Computed values

tetragonal BiN₂Th₂ [I4/mmm] was studied in optB86b-vdW, where its heat of formation equals -1.64 eV per atom.
Within DFT (LDA), rhombohedral C₂NbTa [R3̄m] (+2.25% biaxial strain in the (0001) plane) is found to have a computed VBM–CBM gap of 0.00 eV.
Within DFT (LDA), B2 cobalt aluminide [Pm3̄m] (+1% biaxial strain in the (001) plane, other dimensions held) (remark: without LO-TO splitting) is found to have an ω_max(Γ) of 339 1/cm.
beta-AlGaO₃ (+2.4% biaxial strain in the (010) plane) was studied in HSE06@PBE, where its computed minimum direct energy gap equals 4.544 eV. In experiments on AlGaO3 (alloy, R-3c), the band gap is 6.45 eV (film, XPS energy-loss onset).
Within DFT-PBEsol, trigonal As₂BaCdSr [P3m1] (remark: without LO-TO splitting) is found to have an ω_max(Γ) of 163 1/cm.
Within PET-OMAD-S (machine-learned potential), hexagonal potassium antimonide (at 3 GPa) (remark: without LO-TO splitting) is found to have an ω_max(Γ) of 168 1/cm.
Within DFT-PBE, tetragonal O₂SnZn [P4mm] is found to have a computed minimum direct energy gap of 1.920 eV.
Within DFT-PBE, zinc(II) selenide (ZnSe) is found to have a cell volume per atom of 23.5 A^3/atom. Experiment gives ZnSe (F-43m) a volume of 22.55 Å³/atom (diffraction).
monoclinic Co₇CuNb₄ [P2/m] (+0.5% uniaxial strain along [001]) was studied in DFT-PBEsol, where its cell volume per atom equals 12.4 A^3/atom.
Within DFT-PBE, orthorhombic BGaO₂S [Ima2] (+2.4% shear strain between [010] and [001]) (remark: doubtful) is found to have a harmonic mean of the directional hole effective masses of 3.539 m0.
Within DFT-PBE, Ba2RuSnO6 [P4/mmm] (on the lattice of Sr2RuSnO6) is found to have a density of states within about 0.2 eV of the Fermi energy of 0.333 states/eV per atom, a spin polarization near the Fermi level of 2.72 % and a largest local magnetic moment (spin contribution) of 0.856 Bohr magnetons.
Y2InGaO6 [P-6m2] (at 6 GPa) was studied in DFT-PBEsol, where its harmonic mean of the directional hole effective masses equals 1.112 m0.
tetragonal Al₂LaLuO₆ [P4/mmm] was studied in DFT-PBEsol, where its computed minimum direct energy gap equals 3.583 eV.
rhombohedral SSeZn₂ [R3m] (at 3 GPa) was studied in DFT-PBEsol, where its cell volume per atom equals 19.9 A^3/atom.
An ultrathin sheet of bismuth(III) telluride (Bi₂Te₃) (+1.5% biaxial strain in its plane) was studied in DFT (LDA), where its E_strain equals 3.502 meV atom⁻¹ and its mean in-plane stress (σxx + σyy)/2 (negative in compression) equals 1.105 N/m.
trigonal Ge₆Si₅Sn [P3m1] was studied in GFN1-xTB (tight binding), where its bulk modulus B equals 72 GPa.